DFT results

We ran GGA-PBE on SrSnO3 [Pm-3m] (on the lattice of BaSnO3) and found that its calculated band gap is 0.4 eV. Experiment gives SrSnO3 (Pnma) an optical gap of 3.88 eV (298 K, direct allowed, undoped sample, UV-visible absorption).
When SnK2Br3I3 [Fmm2] is calculated with GGA-PBE, the volume is 41 Å³ per atom.
We ran r²SCAN on Sc2AsPO8 [I-4m2] (-1.5% biaxial strain in the (001) plane) and found that its electron effective mass is 0.89 electron masses.
We ran PBE+D3 on ZnTe [P63mc] and found that its electron effective mass is 0.09 electron masses. Measurements on ZnTe (F-43m) find an electron mass of 0.13 m_e.
We ran r²SCAN on ZnCuH3 [Pm-3m] and found that its volume is 8 Å³ per atom.
When PdLi2O2 [Immm] is calculated with GGA-PBE, the lattice constant a is 3.025 Å, the lattice constant b is 3.796 Å, the lattice constant c is 9.255 Å, the density is 4.760 g/cm³, the mean distance to the nearest neighbour is 1.971 Å and the shortest distance from O to its first shell of neighbours is 1.949 Å. As measured, it has a = 2.975, b = 3.74, c = 9.354 Å (diffraction, on the paper's own axes) and a density of 4.85 g/cm³ (Li2CuO2 type, single crystal, X-ray density, single-crystal X-ray diffraction).
We ran LDA on Cu3InO2 [P2] ((001) in-plane biaxial strain of +3.6%) and found that its volume is 15 Å³ per atom.
We ran GGA-PBEsol on stishovite (SiO2) [P42/mnm] (+2.4% uniaxial strain along [110]) and found that its lowest optical phonon at the zone centre (negative if imaginary) is 219.8 cm⁻¹ and its mean electronic relative permittivity is 3.500. Experimentally, unstrained SiO2 (α-quartz, P3121) has an electronic permittivity of 2.4.
We ran GGA-PBE on OsAl2 [I4/mmm] (-1.6% biaxial strain in the (001) plane) (remark: without LO-TO splitting) and found that its highest zone-center phonon is 457 cm⁻¹.
We ran GGA-PBEsol on ordered Sc0.5In0.5N [Pmmn] and found that its mean electronic relative permittivity is 9.560 and its long-wavelength refractive index (mean over directions) is 3.092.
When HfWSe4 [Pmn21] is calculated with LDA, the density of states within about 0.4 eV of the Fermi level is 0.506 states/eV per atom.
We ran CHGNet 0.3.0 (machine-learned potential) on TiSi2O6 [C222] ((001) in-plane biaxial strain of +1%) and found that its energy relative to the unstrained cell is 0.881 meV/atom and its mean in-plane stress, positive in tension is 0.857 GPa.
We ran r2SCAN+D3(BJ)-ATM on Zr4GeO10 [Immm] and found that its formation energy is -3.2 eV per atom.
We ran GGA-PBE on Hf2Rb2O5 [P4/mmm] and found that its formation energy is -2.8 eV per atom.
When VNbC2 [Fd-3m] is calculated with PET-OMat-S (machine-learned potential), the bulk modulus is 278 GPa.
When Ni2CaSi2 [I4/mmm] (at p = 6 GPa) is calculated with GGA-PBE, the calculated band gap is 0.0 eV.
When Zr2Mo2InTe8 [Imm2] (+0.5% biaxial strain in the (001) plane) is calculated with GGA-PBE, the density of states within about 0.4 eV of the Fermi level is 0.360 states/eV per atom, the spin polarisation near the Fermi level is -5.51 %, the largest spin moment on one atom is 0.151 μB, the energy relative to the unstrained cell is 0.243 meV/atom and the mean in-plane stress, positive in tension is 0.370 GPa.
When In3Lu [Pm-3m] is calculated with PBE+D4 (remark: doubtful), the density of states within about 0.2 eV of the Fermi level is 0.411 states/eV per atom.
We ran r²SCAN on ScLaMgO4 [I4mm] and found that its electron effective mass is 0.65 electron masses.
We ran r2SCAN+rVV10 on B2 TiCo and found that its magnetic moment is 0.4 μB per atom.
We ran r²SCAN on Ge4SSe3 [Pm] (+3.6% uniaxial strain along [100]) (remark: doubtful: it includes the strain energy of another functional's geometry) and found that its energy relative to the unstrained cell is -1.653 meV/atom.
When AgAl3 [Cmmm] is calculated with r²SCAN (remark: doubtful), the mean Fermi velocity is 10.95 10⁵ m/s.
When SnInAg2 [P4/mmm] is calculated with PET-MAD-S 1.6 (machine-learned potential), the volume is 21 Å³ per atom.
When cesium cobalt trichloride [P63/mmc] is calculated with GGA-PBE, the formation energy is -1.2 eV per atom.
We ran LDA on MoTaN [P4/nmm] (-2.25% (110) biaxial strain, out-of-plane dimension fixed) and found that its density of states within about 0.2 eV of the Fermi level is 0.250 states/eV per atom.
We ran PET-OMat-S (machine-learned potential) on Sn3STe2 [I4/mmm] and found that its volume is 30 Å³ per atom.
We ran GGA-PBEsol on ordered Cd0.25Hg0.25Zn0.5S [Cm] ((100) in-plane biaxial strain of -1%) and found that its hole mass (harmonic mean over directions) is 0.271 m_e, its energy relative to the unstrained cell is 1.724 meV/atom and its mean in-plane stress, positive in tension is -1.131 GPa.
When Al8P7N [R3m] is calculated with GGA-PBE, the formation energy is -0.6 eV per atom.
When MoAl2O6 [P42/mnm] is calculated with HSE, the calculated band gap is 2.2 eV.
We ran MACE-MPA-0 (machine-learned potential) on disilicon dinitride oxide [Cmc21] ((010) in-plane biaxial strain of +2.4%) and found that its energy relative to the unstrained cell is 15.16 meV/atom and its mean in-plane stress, positive in tension is 8.240 GPa.
When ordered Hg0.5Zn0.5Te [P-4m2] ((110) in-plane biaxial strain of +1.5%) is calculated with Stillinger-Weber (force field), the lowest optical phonon at the zone centre (negative if imaginary) is 63.38 cm⁻¹.
We ran GGA-PBEsol on Zr3GeO8 [C2/m] and found that its formation energy is -3.0 eV per atom.